Simulation summary

HSE06 predicts that CsCuHgSiS4 (space group I212121) has a net magnetization of 0.00 Bohr magnetons per atom.
r²SCAN+rVV10 predicts that Ac3KGeTe3 (space group R3m) has a net magnetization of 0.00 Bohr magnetons per atom.
r²SCAN+rVV10 predicts that CsNiAl2Si (space group P4/nmm) has a net magnetization of 0.00 Bohr magnetons per atom.
r2SCAN predicts that NbHf4C4N (space group Cm) has a volume of 12.1 A^3/atom.
r2SCAN predicts that the (100) surface of Ag20Bi3RuF32 (space group I-4) has an ionisation energy of 5.79 eV.
r²SCANh gives In7Bi7Ba16KIO48 (space group F-43m) a formation energy per atom of -2.07 eV atom⁻¹.
r2SCAN gives Ir3Pb3O11(110) surface (space group Pn-3) a surface energy of 0.94 J m⁻².
r2SCAN gives VNb10TiB24 (space group P-6m2) a formation energy per atom of -0.78 eV atom⁻¹.
r2SCAN predicts that Bi2Pd (space group Fm-3m) has a formation energy per atom of -0.21 eV atom⁻¹.
r2SCAN gives ScGd7Si6O24 (space group R3) a crystal density of 5.87 g/cm³, a formation energy ΔEcp relative to the most competing phases of 57 meV atom⁻¹ and an atomization energy per atom of 6.82 eV atom⁻¹.
RPBE predicts that Sn2InIr6B3(0001) surface (space group P-62m) (remark: on (0001), nearest to Ir) has an activation barrier Ea for dissociating gaseous H2 on the surface, calculated with the RPBE functional of 0.49 eV and a DFT-RPBE transition state energy for dissociative chemisorption of H2 of 0.49 eV.
HSE06 predicts that BaThAlP3 (space group Cmcm) has a calculated E_gap of 1.05 eV.
r²SCAN+rVV10 gives Au21Ag2Ba4Cs2 (space group C2/m) a formation energy per atom of -0.39 eV atom⁻¹.
r²SCAN+rVV10 gives ZnBaSe2 (space group Pnma) a formation energy per atom of -1.58 eV atom⁻¹.
r2SCAN predicts that ZrLi2O3 (space group Cmmm) has a shear elastic modulus of 47 GPa and an elastic modulus of 127 GPa.
r²SCAN+rVV10 gives Pt14Te25 (space group P3) a calculated E_gap of 0.00 eV.
HSE06 gives Sr3BrCl5 (space group C2/m) a calculated minimum direct band gap of 6.28 eV.
r²SCAN+rVV10 gives Sn3PtPb2O12 (space group Cmmm) a bulk elastic modulus of 196 GPa.
HSE06+D3 predicts that Rb2O (space group R-3m) has a volume of 29.7 A^3/atom. In experiments on Rb2O (Fm-3m), the volume is 25.52 Å³/atom (diffraction).
r2SCAN gives Ba3Ta4O12 (space group Im-3m) a shear elastic modulus of 120 GPa and an elastic modulus of 301 GPa.
r2SCAN gives AlCu3LiSbO6(11-20) surface (space group P312) an ionisation energy of 5.12 eV.
r2SCAN predicts that CdAc3NaO6 (space group R-3c) has a crystal density of 8.94 g/cm³, a formation energy ΔEcp relative to the most competing phases of 28 meV atom⁻¹ and an atomization energy per atom of 5.56 eV atom⁻¹.
r²SCAN+rVV10 gives PtPdIrLa2Ba(010) surface (space group Cmcm) a surface energy of 0.38 J m⁻².
r2SCAN gives Hf2CS2 (space group P-3m1) a formation energy per atom of -1.41 eV atom⁻¹.